Simulation summary

## orthorhombic CrO$_3$Sm
vdW-DF3-opt2 results
mean atomic volume: 11.2 Å3/atom
experiment: CrO3Sm (Pm-3m): volume = 11.50 Å³/atom (diffraction)

## triclinic cesium copper sulfide (CsCuS$_6$) (space group #2)
DFT (r2SCAN) results
mean atomic volume: 26.2 Å3/atom
experiment: volume = 25.24 Å³/atom (diffraction)

## tetragonal Si$_3$Ta$_5$
r2SCANh results
mean atomic volume: 15.7 Å3/atom
experiment: volume = 15.76 Å³/atom (diffraction)

## orthorhombic PtSi (space group Pnma)
revPBE+D3 results
mean atomic volume: 14.6 Å3/atom
experiment: volume = 14.79 Å³/atom (diffraction)

## Pt2Al3 (space group P-3m1)
PET-OMat (a learned potential that was trained on PBE), at its own relaxed structure and not DFT's results
mean atomic volume: 16.3 Å3/atom

## antifluorite Na$_2$O
MACE-MPA-0 (a learned potential that was trained on PBE), at its own relaxed structure and not DFT's results
mean atomic volume: 14.6 Å3/atom
experiment: volume = 14.25 Å³/atom (diffraction)

## rock-salt CTi
r2SCAN, at 300 K with vibrations results
mean atomic volume: 10.2 Å3/atom
experiment: volume = 10.13 Å³/atom (diffraction)

## hausmannite (Mn$_3$O$_4$)
SCAN results
mean atomic volume: 11.1 Å3/atom
experiment: volume = 11.25 Å³/atom (295 K, diffraction)